How well do first-principles methods describe C2H3N5O2 (P212121)?

Volume. Calculations give 9.515 Å³/atom with rVV10, 8.81 Å³/atom with DFT (LDA) and 9.21 Å³/atom with r2SCAN+rVV10. Measurements give 9.82 Å³/atom (293 K, diffraction).